DFT results

## ReU₂C₂ in No. 139
r2SCAN meta-GGA results
volume: 15.0 Å³ per atom

## strontium disilicide in No. 191
r2SCAN meta-GGA results
volume: 22.8 Å³ per atom
experiment: SrSi2 (P4132): volume 23.26 Å³/atom (diffraction)

## Ta₅C₄S in No. 166
r²SCAN+rVV10 results
volume: 12.6 Å³ per atom

## NiCs₂I₆ in No. 186
r²SCAN+rVV10 results
volume: 38.8 Å³ per atom